First-principles data

- Te₇Br₂ (space group C2/m): rev-vdW-DF2 heat of formation -0.1 eV per atom
- Na5LiAs2 (space group Pmma): DFT (PBE) ρ 2.37 g/cc, cohesive energy E_c 2.08 eV per atom
- ordered Hf₀.₅Zr₀.₅I₂ (space group P2₁/m): HSE06 hybrid DFT calculated energy gap 0.7 eV
- chromium ruthenium phosphide Cr₂RuP (space group I4̄2m): DFT (PBE) volume per atom 12 Å3/atom
- ZrNiAu (space group I4mm): r2SCAN meta-GGA ρ 11.60 g/cc, formation energy with respect to competing phases 33 meV atom⁻¹, cohesive energy E_c 5.11 eV per atom, DOS at the Fermi level 0.38 per eV per atom
- potassium ruthenium oxide KRu₄O₈ (space group I4/m): r2SCAN meta-GGA volume per atom 12 Å3/atom; vs measured: volume 11.75 Å³/atom (diffraction)
- yttrium zirconium oxide Y₄Zr₃O₁₂ (space group P1̄): r2SCAN meta-GGA ρ 5.41 g/cc, cohesive energy E_c 7.40 eV per atom
- manganese niobium iodide MnNbI₆ (space group R3), double counting: following, kelvin: 600: PBEsol+DMFT at 600 K share of the density of states projected onto magnetic ions at the poorer edge of that gap 0.0 %